DFT results

At the PET-OMAD-S (machine-learned potential) level, Sc3Sb2 (space group R-3m) (remark: without LO-TO splitting) shows a top optical phonon of 286 cm-1. According to DFT-PBEsol, CaZn4O5 (space group I4/mmm) (remark: without LO-TO splitting) has a top optical phonon of 557 cm-1. At the DFT-PBEsol level, MgScZn4 (space group Pmmm) (remark: without LO-TO splitting) shows a top optical phonon of 247 cm-1. At the rev-vdW-DF2 level, Y3RuZn2 (space group P4/mmm) (remark: without LO-TO splitting) shows a top optical phonon of 195 cm-1. At the r²SCAN+D3(BJ) level, TiNBr (space group R-3m) (at the lattice parameters of ZrNBr) (remark: without LO-TO splitting) shows a top optical phonon of 745 cm-1. At the MACE-MPA-0 (machine-learned potential) level, L12 Fe3Pt (space group Pm-3m) (under biaxial strain of +2.4% in the (110) plane) (remark: without LO-TO splitting) shows a top optical phonon of 216 cm-1. At the DFT-PBEsol level, Ca3PBrI2 (space group Pm) (at the lattice parameters of Cd3PBrI2) (remark: without LO-TO splitting) shows a top optical phonon of 343 cm-1. According to r²SCAN+D3(BJ), CdI2-type SiS2 (space group P-3m1) (+0.5% uniaxial strain along [11-20]) (remark: without LO-TO splitting) has a top optical phonon of 576 cm-1. Experiment gives unstrained SiS2 (bulk chain structure of edge-sharing tetrahedra, Ibam) a highest zone-centre phonon of 630 cm⁻¹ (Raman).